Computed values

| Compound | Space group | Functional | Remark | ΔEf [eV per atom] | experimental value |
|---|---|---|---|---|---|
| ScNi2Al intermetallic | P4/mmm | r2SCAN | - | -0.54 | - |
| Sr3In intermetallic | P4/mmm | PET-OMAD-S (machine-learned potential) | - | -0.22 | - |
| fluorite-type LuH2 | Fm-3m | HSE06 | doubtful: it includes the strain energy of another functional's geometry | -0.74 | formation enthalpy = -0.716 eV/atom (from dissociation pressures) |
| MoSTe | C2/m | HSE06 | doubtful: it includes the strain energy of another functional's geometry | -0.37 | - |
| ordered AuIn0.5Al0.5SSe | C2 | r2SCAN | - | -0.55 | - |
| ZrCu2Hg intermetallic | Fm-3m | mBEEF | - | -0.21 | - |
| zinc(II) selenide (ZnSe) | - | HSE06 | doubtful: it includes the strain energy of another functional's geometry | -0.87 | formation enthalpy = -164 kJ/mol (experimental value from handbooks) |
| CaPdAs2O6 | R3 | MACE-MPA-0 (machine-learned potential) | - | -1.40 | - |